{"compound": "orthorhombic CoTi", "space_group": "#63", "method": "r²SCAN", "volume [Å³ per atom]": 13.0}
{"compound": "GaAlBP3", "space_group": "P3m1", "system": "neutral P vacancy (site 1 of 6), 48-atom cell, from the pure elements", "method": "r²SCAN", "formation energy [eV]": 3.57}
{"compound": "Ir2Cr", "system": "(001) film, film thickness ca. 8 Å, {0001} surface in the underlying hexagonal setting", "method": "HSE06", "D(E) averaged from about 0.2 eV below to about 0.2 eV above EF [states/eV per atom]": 0.775}
{"compound": "PdPtNi3GeSi3", "space_group": "Pm", "method": "vdW-DF2", "volume [Å³ per atom]": 14.6}
{"compound": "tetragonal AgPt3Ca2Ge4", "space_group": "#115", "system": "neutral Pt_Ge center (site 1 of 3), 30 atoms per supercell", "method": "r²SCAN", "D(E) averaged from about 0.4 eV below to about 0.4 eV above EF [states/eV per atom]": 0.446}
{"compound": "cubic TbB6 (terbium hexaboride)", "space_group": "#221", "system": "(111) surface plane, d_slab = 7.1 Å", "method": "GGA-PBEsol", "magnetic moment per atom [Bohr magnetons per atom]": 0.85}
{"compound": "monoclinic GeSe (germanium selenide)", "space_group": "#12", "method": "r²SCAN+rVV10", "polycrystalline shear modulus in the Voigt-Reuss-Hill approximation [GPa]": 21.75, "polycrystalline Young's modulus (Hill) [GPa]": 53.26, "polycrystalline Poisson's ratio ν (Hill average)": 0.224}
{"compound": "cubic CoRuY2", "space_group": "#225", "system": "(110) surface plane, d_slab = 7.1 Å", "method": "r²SCAN", "magnetic moment per atom [Bohr magnetons per atom]": 0.40}
{"compound": "monoclinic ScAgO2", "space_group": "#12", "measured": "ScAgO2 (R-3m): optical gap = 3.8 eV (powder, diffuse reflectance)", "method": "HSE06", "calculated electronic band gap [eV]": 3.52}
{"compound": "Cs2SnBrI3", "space_group": "Immm", "method": "r²SCAN", "formation energy [eV per atom]": -1.47}
{"compound": "InMnF3", "space_group": "Ama2", "system": "(100) surface, 4.1 Å film", "method": "PBEsol+DMFT", "remark": "not the ground state", "largest local d moment surviving at long times in the paramagnet [Bohr magnetons]": 4.902, "largest unscreened (instantaneous) d-shell local moment [Bohr magnetons]": 4.912}
{"compound": "tetragonal ordered Cd0.4Hg0.4Zn0.2Se", "space_group": "#119", "system": "(100) surface plane, d_slab = 6.4 Å", "method": "r²SCAN+rVV10", "VBM depth below vacuum [eV]": 5.47}
{"compound": "rhombohedral ordered Ga0.8Al0.2P0.2Sb0.8", "space_group": "#160", "system": "(11-20) surface plane, d_slab = 6.4 Å", "method": "HSE06", "remark": "doubtful: it includes the strain energy of another functional's geometry", "γ_surf [J/m^2]": 0.56}
{"compound": "monoclinic PtRu6", "space_group": "#12", "method": "r²SCAN+SOC", "D(E) averaged from about 0.4 eV below to about 0.4 eV above EF [states/eV per atom]": 0.995}
{"compound": "cubic AgLuFr2Br6", "space_group": "#225", "system": "neutral H_i center, 30 atoms per supercell", "method": "GAM", "calculated maximum bandgap in the neighbourhood of the Fermi energy [eV]": 1.989, "calculated energy separation between the highest filled and lowest empty states [eV]": 1.989}
{"compound": "orthorhombic ordered In0.25Al0.75P0.25As0.75", "space_group": "#25", "system": "neutral As_P center, 32 atoms per supercell", "method": "r²SCAN-L", "calculated maximum bandgap in the neighbourhood of the Fermi energy [eV]": 1.561, "calculated energy separation between the highest filled and lowest empty states [eV]": 1.561}
{"compound": "hexagonal BeNaP", "space_group": "#194", "system": "(11-20) surface plane, d_slab = 9.2 Å", "method": "LDA", "VBM depth below vacuum [eV]": 4.88}
{"compound": "LaIrCoSi2", "space_group": "I-4m2", "system": "neutral Si-on-Co antisite, 25-atom cell, from the pure elements", "method": "SevenNet-0 (machine-learned potential)", "formation energy [eV]": 0.40}
{"compound": "rhombohedral CrCsTe2", "space_group": "#166", "system": "(11-20) surface plane, d_slab = 8.3 Å", "method": "GGA-PBEsol", "γ_surf [J/m^2]": 0.37}
{"compound": "orthorhombic lanthanum indate", "system": "Ge_In center, 1 of 8 replaced", "method": "r²SCAN", "a [Å]": 5.928, "cell length b [Å]": 8.222, "lattice parameter c [Å]": 5.724, "mean distance between the dopant and its 6 nearest neighbours [Å]": 1.984, "lattice volume change on a per-atom basis [%]": -0.902}
{"compound": "triclinic Zn2Ag3Mg3", "space_group": "#2", "system": "Pd_Ag center (8-fold site), 1 of 12 replaced", "method": "r²SCAN", "D(E) averaged from about 0.4 eV below to about 0.4 eV above EF [states/eV per atom]": 0.255}
{"compound": "trigonal SnCd2S2Se", "space_group": "#156", "system": "Cl_Se center, 1 of 4 replaced", "method": "HSE06", "remark": "doubtful: it includes the strain energy of another functional's geometry", "substitution energy [eV]": 0.22}
{"compound": "tetragonal Al3GaLa", "space_group": "#107", "system": "neutral V_Al center (4-fold site), 45 atoms per supercell", "method": "r²SCAN", "D(E) averaged from about 0.4 eV below to about 0.4 eV above EF [states/eV per atom]": 0.444}
{"compound": "Fe5Al3B2", "space_group": "P4/mbm", "system": "neutral Fe vacancy (4-fold site), 40-atom cell, from the pure elements", "method": "GGA-PBEsol", "formation energy [eV]": 1.86}